Calculated properties

| formula | space group | theory | remark | ΔH<sub>f</sub> [eV atom⁻¹] | measured |
|---|---|---|---|---|---|
| barium yttrium silicide BaY<sub>2</sub>Si<sub>6</sub> | R-3m | r²SCAN-L | - | -0.36 | - |
| magnesium cadmium zinc oxide MgCd<sub>2</sub>Zn<sub>4</sub>O<sub>7</sub> | R3m | rev-vdW-DF2 | doubtful: it includes the strain energy of another functional's geometry | -1.59 | - |
| zinc-blende CdSe | F-43m | DFT-PBEsol | - | -0.56 | CdSe (P63mc): formation enthalpy -140 kJ/mol (298 K, thermochemical tables) |
| indium gallium aluminum arsenide In<sub>2</sub>Ga<sub>2</sub>AlAs<sub>5</sub> | R3m | PET-OMat-S (machine-learned potential) | - | -0.30 | - |